GGA-PBE gives the (110) facet of Heusler NbRu2Al (6.6 Å slab) an average nearest-neighbor distance of 2.610 angstrom, a slab thickness between the outermost nuclei of 4.607 angstrom and a minimum nearest-neighbour distance of 2.571 angstrom.
r2SCAN+rVV10 predicts that InGaSe2 (P63mc) has a CBM effective mass of 0.11 m0.
GGA-PBEsol predicts that LaYNb2O8 (C2) has a theoretical largest gap near E_F of 3.706 eV and a theoretical HOMO-LUMO gap of 3.706 eV.
GGA-PBEsol gives a neutral Ga interstitial in zinc-blende GaP (F-43m) (32-atom cell, Ga-rich) a formation enthalpy of 3.7 eV.
PET-OMAD-S+D3(BJ) (machine-learned potential) gives BiInSe3 (R3m) a volume per atom of 25 Å3/atom.
LDA gives substitutional Sb on the Ge site (Sb_{Ge}) (site 6 of 6) in SiGe (P1) (1 of 24 replaced) (remark: doubtful: it includes the strain energy of another functional's geometry) a substitution energy E_sub of 0.9 eV.
PET-MAD-S 1.6 (machine-learned potential) gives a neutral vacancy on the N sublattice (V_{N}) (next to 6 Ti) in ZrTi4N5 (C2/m) (relative to the pure elements, supercell of 30 atoms) a formation enthalpy of 2.8 eV.
LDA gives a freestanding sheet of BiVC2 (P63mc) (1-layer) (remark: doubtful: it includes the strain energy of another functional's geometry) a formation energy per atom of 1.1 eV atom⁻¹.
GGA-PBEsol predicts that the (100) facet of Zr4CAs4 (I4/mmm) (4.6 Å slab) has a surface energy σ of 0.7 J m⁻².
GGA-PBEsol gives AuCuSn2 (P-3m1) (remark: without LO-TO splitting) a maximum zone-center phonon frequency (no LO-TO splitting) of 213 cm-1.
MACE-MPA-0+D3(BJ) (machine-learned potential) predicts that a neutral Mg-on-Sn antisite in MgSnP2 (I-42d) (32-atom cell, from the pure elements) has a formation enthalpy of -0.2 eV.
GGA-PBEsol predicts that copper indium selenide (P3m1) has a wavenumber of the lowest-lying optical phonon at the Brillouin zone centre (negative if imaginary) of 31.00 cm-1.
HSE06@PBE predicts that the (001) facet of rock-salt strontium monoxide (10.3 Å slab) has an electron affinity χ of 1.0 eV. When SrO (Fm-3m) is measured, the electron affinity is 1 eV.
GGA-PBEsol gives the neutral Hf self-interstitial (Hf_{i}) in hafnium titanate (Pmc21) (24 atoms per supercell) a total spin moment per cell of 0.000 μB and a largest local magnetic moment (spin contribution) of 0.091 μB.
r²SCAN gives substitutional Sn on the In site (Sn_{In}) in In2GaAl2Sb5 (Cm) (1 of 6 replaced) a theoretical largest gap near E_F of 0.473 eV and a theoretical HOMO-LUMO gap of 0.000 eV.
r²SCAN gives substitutional As on the S site (As_{S}) (site 4 of 5) in a sheet of Nb2W2MoS10 (1 of 20 replaced) a substitution energy E_sub of 2.2 eV.
SevenNet-l3i5 (machine-learned potential) gives substitutional F on the O site (F_{O}) in tetragonal zirconium(IV) oxide (1 of 16 replaced) a substitution energy E_sub of 0.5 eV.
r²SCAN predicts that PtSn4 (Ccce) has a lattice parameter a of 6.463 angstrom, a b of 11.47 angstrom, a lattice parameter c of 6.462 angstrom, a density ρ of 9.290 g/cc, an average nearest-neighbor distance of 2.803 angstrom and a minimum nearest-neighbour distance of 2.803 angstrom. Experimentally, it has a = 6.404, b = 11.309, c = 6.365 Å (single crystal, 100 K, single-crystal X-ray diffraction, on the paper's own axes).
GGA-PBEsol gives HfB2 (P-3m1) a DOS near E_F (about ±0.4 eV) of 0.083 states/eV per atom.
PBE+D3(BJ) predicts that NaBiH6 (R-3) (under -1.5% of biaxial strain in the (0001) plane) has a DOS near E_F (about ±0.4 eV) of 0.071 states/eV per atom.
LAK predicts that HfVSi2Ge2 (F222) (remark: doubtful: it includes the strain energy of another functional's geometry) has a mixing enthalpy with respect to F222 VSiGe and F222 HfSiGe of 56.65 meV per atom.
SevenNet-l3i5 (machine-learned potential) gives Ga substituting for Sn (site 3 of 4) in SnSi2 (Cm) (1 in 12) a substitution energy E_sub of -0.3 eV.
PBE+D3(BJ) gives a freestanding sheet of ZnGeBr6 (R3) (3-layer slab) a cleavage energy of 0.2 J m⁻².
PBE+D3(BJ) gives a freestanding sheet of 1T-hafnium(IV) selenide (3-layer slab) a cleavage energy of 0.5 J m⁻².
PBE+D3(BJ) predicts that VSSe (P63mc) has a DOS near E_F (about ±0.4 eV) of 0.644 states/eV per atom.
LDA predicts that substitutional Ti on the Nb site (Ti_{Nb}) in AlB2-type niobium diboride ((0001)-oriented, in-plane biaxial strain of +1.2%, 1 of 8 sites doped) has a DOS near E_F (about ±0.4 eV) of 0.310 states/eV per atom.
LDA predicts that the (010) facet of AlBNAs (Cm) (6.6 Å slab) has an electron affinity χ of 4.3 eV.
r2SCAN+rVV10 predicts that neutral interstitial N (N_{i}) in manganese monoselenide (C2/m) ((11-20) biaxial strain ε = +2%, 36-atom cell, Se-rich limit) (remark: doubtful: it includes the strain energy of another functional's geometry) has a formation enthalpy of 2.4 eV.
optB88-vdW predicts that Ta4Pt4S11ClSe4 (P3m1) has a DOS near E_F (about ±0.4 eV) of 0.441 states/eV per atom.
GGA-PBE predicts that HfCoNiSi2 (I-4m2) has a formation energy per atom of -0.7 eV atom⁻¹.
GGA-PBEsol predicts that substitutional Hg on the Cd site (Hg_{Cd}) (site 3 of 3) in CdZnTe2 (P3m1) (1 of 12 replaced) has a substitution energy E_sub of 0.5 eV.
GGA-PBE gives the (311) facet of alpha-elemental tin (Fd-3m) (H-terminated 12.0 Å slab) an ionisation energy of 4.8 eV.